Simulation summary

We ran HSE06+D3 on a sheet of magnesium diiodide (MgI2) [#156] (1-layer slab) and found that its CBM depth below vacuum is 2.46 eV.
When Ti3ZnN [#194] is calculated with HSE06, the density of states N(E) averaged over approximately EF ± 0.4 eV is 0.283 states/eV per atom.
We ran r2SCAN+SOC on a neutral Ca interstitial in Ba2CaAu [P4/mmm] (32-atom cell, from the pure elements) (remark: doubtful: it includes the strain energy of another functional's geometry) and found that its E_f is 1.54 eV.
We ran r2SCAN on Ag2TlAsS4(0 1 0) [#23] (t_film = 10.2 Å) and found that its surface energy γ is 0.19 J m⁻².
When the Cr_Si defect in stishovite (silicon(IV) oxide) [#136] (substituted fraction x = 1/16) is calculated with HSE06, the lattice parameter along the a axis is 4.192 Å, the c-axis lattice parameter is 2.678 Å, the average distance from the dopant site to its 6 nearest neighbors is 1.858 Å and the per-atom volume change ΔV/V0 is 1.184 %.
When Li substituting for Ga in Ti2GaC MAX phase [P63/mmc] (1 in 8) is calculated with MS-PBEl, the density of states N(E) averaged over approximately EF ± 0.4 eV is 0.469 states/eV per atom.
When the (10-10) surface of Mn2Ge [P63/mmc] (10.7 Å film) is calculated with PBEsol, the total magnetic moment per atom is 1.45 μ_B/atom.
We ran PET-MAD-S 1.6 (machine-learned potential) on Au5Ag6Sn [#71] and found that its Hill shear modulus is 21.72 GPa, its VRH-averaged elastic modulus E is 60.75 GPa, its polycrystalline Poisson's ratio ν (Hill average) is 0.399, its isotropic aggregate VP is 3.095 km/s, its transverse elastic wave velocity in the polycrystal is 1.271 km/s and its Debye temperature from elastic constants is 163.4 K.
We ran LDA on the (100) surface of Rb2TiCl4Br2 [I4/mmm] (3.6 Å film) (remark: doubtful: it includes the strain energy of another functional's geometry) and found that its surface energy γ is 0.18 J m⁻².
When the neutral V_Co defect (next to 4 Co and 8 Mn) in Mn5Co3 [#65] (calculated in a cell of 32 atoms) is calculated with PBEsol (remark: doubtful: the run may have ended in a false, metastable or unconverged electronic or spin state), the density of states N(E) averaged over approximately EF ± 0.4 eV is 1.291 states/eV per atom, the spin polarisation in the vicinity of the Fermi level is 18.60 %, the total spin magnetic moment of the cell is 10.17 Bohr magnetons and the maximum spin magnetic moment on a single atom is 1.689 Bohr magnetons.
We ran HSE06 on Hf2PdH2 [I4/mmm] and found that its density of states N(E) averaged over approximately EF ± 0.4 eV is 0.503 states/eV per atom.
We ran PET-OMAD-S (machine-learned potential) on TlPS3 [Immm] and found that its volume is 23.7 Å3/atom. When it is measured, the volume is 24.65 Å³/atom (diffraction).
We ran r2SCAN on MgMnTeSe [Pmm2] and found that its total magnetic moment per atom is 1.25 μ_B/atom.
We ran PBEsol on CuAgAu2Ga4O8 [#12] and found that its reciprocal of the direction-averaged inverse hole effective mass is 0.370 m₀, its Hill shear modulus is 59.44 GPa, its VRH-averaged elastic modulus E is 159.3 GPa, its maximum zone-centre vibrational frequency of the computational cell is 679.5 cm^-1, its alloy formation enthalpy from the R-3m parent compounds AgAu3Ga4O8 and Cu3AgGa4O8 is 1.149 meV atom⁻¹ and its polycrystalline Poisson's ratio ν (Hill average) is 0.340.
When Hf3Zr2N5 [Cm] is calculated with r2SCAN, the lattice parameter along the a axis is 6.021 Å, the b is 3.480 Å and the c-axis lattice parameter is 14.34 Å.
When Ta8Co [#139] is calculated with PET-OMat-S (machine-learned potential), the incompressibility is 192 GPa.